Simulation summary

1. IrPb2 (C2/m): MACE-MPA-0 (machine-learned potential) cell volume per atom 23.8 Å³ per atom
2. InZrN2 (P4/mmm): PET-OMat-S (machine-learned potential) single-crystal elastic constant C44 38.84 GPa, polycrystalline Poisson's ratio ν (Hill average) 0.339, longitudinal sound velocity vl (polycrystalline) 5.944 km s⁻¹, shear sound speed (polycrystalline) 2.937 km s⁻¹, elastic Debye temperature θD 418.7 K
3. Ru3Ge4 (C2/m): MACE-MPA-0 (machine-learned potential) bulk elastic modulus 158 GPa
4. MnCu2 (Pnma): GGA-PBEsol formation energy from the elements 0.13 eV per atom
5. Hf2RePt (P4/mmm): GGA-PBEsol (remark: doubtful: differences from other cells or methods may come from unequal k-meshes, smearings or other settings) single-crystal elastic constant C44 83.85 GPa
6. ZrHf2Al4 (I4/mmm): AM05 cell volume per atom 18.6 Å³ per atom
7. Zr3Mn2Pd (P4/mmm): HSE (remark: doubtful: it includes the strain energy of another functional's geometry) formation energy from the elements 0.10 eV per atom
8. Hf2CoPd9 (P4/mmm): PET-OMat-S (machine-learned potential) Hill-averaged shear modulus GH 74.18 GPa, Young's modulus (Voigt–Reuss–Hill average) 193.4 GPa, single-crystal elastic constant C11 232.4 GPa, single-crystal elastic constant C12 129.6 GPa, single-crystal elastic constant C13 132.7 GPa, single-crystal elastic constant C33 222.5 GPa
9. K2Ti4O9 (C2/m), at 16 GPa: r²SCAN (remark: doubtful) hole effective mass mh* harmonically averaged over directions 4.408 m_0
10. Hf2S (P63/mmc), -2.4% uniaxial strain along [1-100]: GGA-PBEsol cell volume per atom 18.7 Å³ per atom
11. InSiS3 (P-31m), +1% uniaxial strain along [1-100]: DFT-LDA calculated min. direct gap 1.825 eV
12. MgZr3N4 (I4/mmm): MACE-MPA-0 (machine-learned potential) cell volume per atom 11.8 Å³ per atom
13. TaMoS2Se2, two-dimensional (2D) nanosheet, +2% uniaxial strain along a shortest lattice vector: DFT-LDA electronic density of states near the Fermi level (within about 0.2 eV) 0.526 states/eV per atom
14. Pb2MgHgS4 (Pmm2): SevenNet-0 (machine-learned potential) formation energy from the elements -0.58 eV per atom
15. Ba5V5O14 (P-3m1): r²SCAN lattice constant a 5.774 Å, unit cell dimension c 12.04 Å, theoretical density 5.564 g cm⁻³, average nearest-neighbour interatomic distance 2.037 Å, d_min(V–first shell) 1.702 Å, d_max from V to its first coordination shell 2.077 Å; vs measured: a = 5.78, c = 11.897 Å (powder, Guinier XRD)
16. Pb3SSe2 (P-3m1), +1.5% biaxial strain in the (0001) plane, other dimensions held: DFT-LDA (remark: without LO-TO splitting) highest optical phonon frequency at Γ 196 cm⁻¹